Computed values

* inverse spinel NiFe2O4 (Imma, orthorhombic): vdW-DF2 E_form -1.5 eV per atom [experiment: NiFe2O4 (Fd-3m): formation enthalpy -1084 kJ/mol, or -1.6057 eV/atom (298 K)]
* tetragonal Nb5Ge3: PET-OMATPES (a learned potential that was trained on r2SCAN), at its own relaxed structure and not DFT's E_form -0.5 eV per atom
* Na2Ti6O13 (C2/m): r2SCAN+rVV10 E_form -3.2 eV per atom [experiment: formation enthalpy -6320 kJ/mol (powder, 298.15 K, hydrofluoric acid solution calorimetry)]
* Ni2ZrAl (Fm-3m): vdW-DF-cx E_form -0.6 eV per atom